According to hybrid DFT (HSE06), SiGe (P21/m) (+2% biaxial strain in the (001) plane) has a calculated band gap of 0.98 eV. Experimentally, Si0.5Ge0.5 (alloy, amorphous) has an optical gap of 1.45 eV (film, hydrogenated a-Si,Ge:H, about 50 at.% Ge, glow discharge, Tauc plot).
At the DFT (r2SCAN) level, ordered In<sub>0.5</sub>Sc<sub>0.5</sub>N (R3m, No. 160) shows an electron effective mass of 0.22 m_e.
At the GFN1-xTB (tight binding) level, α-silicon nitride (P31c, No. 159) ((0001)-plane biaxial strain: +0.75%) shows an electron effective mass of 0.86 m_e. Measurements on Si3N4 (amorphous) find an electron mass of 0.5 m_e (film, approximate value).
At the DFT (r2SCAN) level, PbSnTe<sub>2</sub> (Pmma, No. 51) ((001)-plane biaxial strain: -1%) (remark: doubtful) shows a density of states within about 0.2 eV of the Fermi level of 0.071 states/eV per atom.
At the DFT-PBE level, Mg<sub>2</sub>PtZn (P4/mmm, No. 123) shows a density of states within about 0.2 eV of the Fermi level of 0.285 states/eV per atom.
According to GFN1-xTB (tight binding), wurtzite GaAs (P63mc) (-1.5% uniaxial strain along [11-20]) (remark: without LO-TO splitting) has a highest zone-center phonon of 222 cm-1. Experiment gives GaAs (P63mc) a highest zone-centre phonon of 267 cm⁻¹ (nanostructure, Raman scattering at room temperature).
According to DFT-PBE, Mo<sub>3</sub>Mn<sub>2</sub>Al<sub>6</sub> (P-1, No. 2) has a formation energy of -0.14 eV/atom.
According to hybrid DFT (HSE06), BaPbTi<sub>2</sub>O<sub>6</sub> (Amm2, No. 38) has a calculated smallest direct gap of 3.686 eV.
According to MACE-MPA-0 (machine-learned potential), Ca<sub>3</sub>BAsO<sub>3</sub> (P6<sub>3</sub>/mmc, No. 194) has a formation energy of -2.46 eV/atom.
At the DFT-PBE level, aluminum vanadate (I-4m2, No. 119) ((100)-plane biaxial strain: -0.5%) shows an energy relative to the unstrained cell of 0.647 meV/atom and a mean in-plane stress, positive in tension of -1.685 GPa.
At the DFT-PBE level, Hf<sub>4</sub>CN<sub>3</sub> (C2/m, No. 12) ((001)-plane biaxial strain: -1.5%) shows a volume of 11.6 Å³/atom.
According to DFT-PBE, La2CoNiSe6 (R-3) has a density of 6.668 g/cm³, a mean distance to the nearest neighbour of 2.576 Å, a lattice constant a of 7.244 Å, a lattice constant c of 14.29 Å and a mean distance from the Se site to its 2 nearest neighbours of 2.484 Å.
At the DFT-PBEsol level, ordered Cd<sub>0.5</sub>Zn<sub>0.5</sub>Se (P-4m2, No. 115) shows a volume of 25.2 Å³/atom.
According to DFT (LDA), Cu<sub>3</sub>Sn (Pmmn, No. 59) (at 3 gigapascals) has a calculated band gap of 0.00 eV. When Cu3Sn (Cmcm) at ambient pressure is measured, the band gap is 0 eV (metallic, no gap).
According to DFT (r2SCAN), Pb<sub>4</sub>Sb<sub>2</sub>S<sub>5</sub>Te<sub>2</sub> (R-3m, No. 166) (uniaxially strained by -2.4% along [1-100], zero transverse strain) has a hole mass (harmonic mean over directions) of 0.119 m_e.
At the DFT-PBEsol level, orthorhombic Ca<sub>3</sub>NAs shows a calculated smallest direct gap of 0.791 eV.
According to DFT-PBEsol, InGaAl2AsP2Sb (Pm) (+0.75% shear strain between [001] and [010]) has a mean distance to the nearest neighbour of 2.441 Å, a shortest distance from Ga to its first shell of neighbours of 2.374 Å and a longest distance from Ga to its first shell of neighbours of 2.582 Å.
At the rev-vdW-DF2 level, TiOS (P3m1, No. 156) shows a lowest optical phonon at the zone centre (negative if imaginary) of 217.8 cm⁻¹.
At the DFT-PBE level, ZrPt3S4Se4 (P3m1) shows a density of states within about 0.4 eV of the Fermi level of 0.168 states/eV per atom.
According to DFT (LDA), hcp palladium has a density of states within about 0.2 eV of the Fermi level of 2.253 states/eV per atom and a mean Fermi velocity of 2.578 10⁵ m/s.
According to DFT-PBEsol, an ultrathin sheet of lead bromide has an ionization potential of 6.90 eV.
At the DFT (LDA) level, bismuth telluride (R-3m, No. 166) (at 4.5 gigapascals) shows an elastic constant C33 of 96.08 GPa and an elastic constant C44 of 62.67 GPa. Measurements on Bi2Te3 (R-3m) at ambient pressure find a C33 of 47.68 GPa (single crystal, 300 K) and a C44 of 27.38 GPa (single crystal, 300 K, sound velocity).
At the DFT (LDA) level, K<sub>3</sub>Cd<sub>2</sub>Cl<sub>7</sub> (I4/mmm, No. 139) shows an electron effective mass of 0.41 m_e.
At the MACE-MPA-0 (machine-learned potential) level, Y<sub>2</sub>SnSiO<sub>7</sub> (Cm, No. 8) shows a formation energy of -2.97 eV/atom.
According to DFT-PBE, rocksalt titanium carbide (Fm-3m, No. 225) (remark: without LO-TO splitting) has a highest zone-center phonon of 511 cm-1.
According to rVV10, NiCu<sub>2</sub>Al (F-43m, No. 216) (at 3 gigapascals) has a lowest optical phonon at the zone centre (negative if imaginary) of 176.4 cm⁻¹.
At the DFT-PBE level, HfZr5N6 (P-6m2) (+2.4% biaxial strain in the (11-20) plane, other dimensions held) shows a calculated band gap of 0.00 eV.
At the SCAN level, half-Heusler titanium nickel tin ((001)-plane biaxial strain: +2.25%) shows a volume of 17.4 Å³/atom. As measured, unstrained TiNiSn (F-43m) has a volume of 17.44 Å³/atom (diffraction).
At the DFT-PBEsol level, ordered InGa<sub>0.5</sub>Al<sub>0.5</sub>S<sub>3</sub> (R3, No. 146) (R3 chemical order, 12% hetero-pairs) shows an energy relative to the R3 order with 75% unlike pairs of 0.590 meV/atom.
At the DFT-PBEsol level, Na<sub>2</sub>PtO<sub>2</sub> (Immm, No. 71) (ε<sub>biax</sub> = +2.4% in the (001) plane, all other strains zero) shows an electron effective mass of 0.90 m_e.
According to PET-OMAD-S (machine-learned potential), rock-salt KCl (Fm-3m) has a shear modulus (Hill average) of 9.80 GPa, a Young's modulus (Hill average) of 24.86 GPa, an elastic constant C11 of 41.25 GPa, an elastic constant C12 of 6.20 GPa, an elastic constant C44 of 6.51 GPa and a Poisson's ratio (Hill average) of 0.268. In experiments on it, the shear modulus is 9.51 GPa (NaCl structure, polycrystal, 298 K, Voigt-Reuss-Hill average of single-crystal constants, from single-crystal elastic constants), the Young's modulus is 25 GPa (cubic, polycrystal, 293 K), the C11 is 40.3 GPa (single crystal, 300 K, adiabatic), the C12 is 6.6 GPa (single crystal, 300 K, adiabatic), the C44 is 6.25 GPa (rocksalt) and the Poisson's ratio is 0.29 (rocksalt).
According to MACE-MPA-0 (machine-learned potential), 4H-zinc sulfide has a formation energy of -0.81 eV/atom. When ZnS (zinc blende, F-43m) is measured, the formation enthalpy is -49.2 kcal/mol, or -1.07 eV/atom (298 K).